First-principles data

GW (G₀W₀@PBEsol) gives MoSTe (Cm) a calculated minimum direct band gap of 1.247 eV.
optB88-vdW predicts that monoclinic ordered Ge0.25Si0.75O2 (C2, no. 5) (under an applied pressure of 9 GPa) has a calculated minimum direct band gap of 4.772 eV.
PBE0 predicts that rock-salt YN (Fm-3m, no. 225) has a calculated minimum direct band gap of 2.304 eV. As measured, it has a smallest direct gap of 1.45 eV (powder, optical absorption edge).
GGA-PBEsol gives rhombohedral ordered AlP0.75As0.25 (R3m, no. 160) (+0.5% axial strain in the [11-20] direction) a calculated minimum direct band gap of 2.082 eV.
HSE06@PBE predicts that CuPt-ordered GaAlAs2 (R3m) has a calculated minimum direct band gap of 1.372 eV.
PBE0 gives cubic Tl3BiF6 (Fm-3m, no. 225) (under an applied pressure of 2 GPa) a calculated minimum direct band gap of 4.102 eV.
r2SCAN meta-GGA predicts that orthorhombic ordered In0.6Al0.4As0.4Sb0.6 (Imm2, no. 44) has a calculated minimum direct band gap of 0.309 eV.
r2SCAN meta-GGA predicts that Sc2InGaO6 (P-3m1) (-2% biaxial strain in the (0001) plane) has a calculated minimum direct band gap of 3.088 eV.
DFT-LDA gives orthorhombic ordered In0.4Ga0.2Al0.4Sb (Imm2, no. 44) a calculated minimum direct band gap of 0.430 eV.
HSE06@PBE predicts that trigonal HfSnS4 (P-3m1, no. 164) has a calculated minimum direct band gap of 2.510 eV.
DFT-LDA predicts that CdI2-type MgBr2 has a calculated minimum direct band gap of 4.034 eV. When it is measured, the band gap is 8.2 eV.
HSE06 hybrid DFT gives alpha-NaVO3 a calculated minimum direct band gap of 4.842 eV. As measured, it has a band gap of 3.1 eV (powder, 295 K, diffuse reflectance).
HSE06 hybrid DFT gives tetragonal Ge5Si (I-4m2, no. 119) a calculated minimum direct band gap of 1.102 eV.
r2SCAN meta-GGA predicts that orthorhombic AlB3N4 (Pmm2, no. 25) has a calculated minimum direct band gap of 3.256 eV.
HSEsol predicts that GeSe (P63mc) has a calculated minimum direct band gap of 1.669 eV. Experimentally, GeSe (orthorhombic layered, Pnma) has a smallest direct gap of 1.21 eV (300 K, photoreflectance).
r2SCAN meta-GGA predicts that SnSi7C8 (P3m1) has a calculated minimum direct band gap of 2.830 eV.
rev-vdW-DF2 predicts that GeZrO3 (I4/m) (at 1.5 GPa) has a calculated minimum direct band gap of 1.765 eV.
GGA-PBE gives GaN a calculated minimum direct band gap of 1.714 eV. In experiments on it, the band gap is 3.4 eV (bulk).
HSE06@PBE gives AlSb a calculated minimum direct band gap of 2.199 eV. Experimentally, it has a smallest direct gap of 2.22 eV.
rev-vdW-DF2 predicts that rhombohedral Bi3SbTe6 (R3m, no. 160) ((0001) plane strained biaxially by -1.5%) has a calculated minimum direct band gap of 0.281 eV.
PBE0 predicts that 1T-SnSe2 (under an applied pressure of 1 GPa) has a calculated minimum direct band gap of 2.004 eV. As measured, SnSe2 (CdI2 type, P-3m1) at ambient pressure has a smallest direct gap of 1.62 eV (single crystal, 300 K, forbidden direct transitions, optical absorption edge).
HSE06 hybrid DFT gives CsAlSiO4 (Pna21) a calculated minimum direct band gap of 6.448 eV.
r2SCAN meta-GGA gives monoclinic Zn4Hg2SeSTe4 (C2, no. 5) (in the unit cell of Cd4Hg2SeSTe4) a calculated minimum direct band gap of 0.305 eV.
HSE06@PBE gives Al3InP4 (P-43m) (+0.5% biaxial strain in the (001) plane) a calculated minimum direct band gap of 2.355 eV.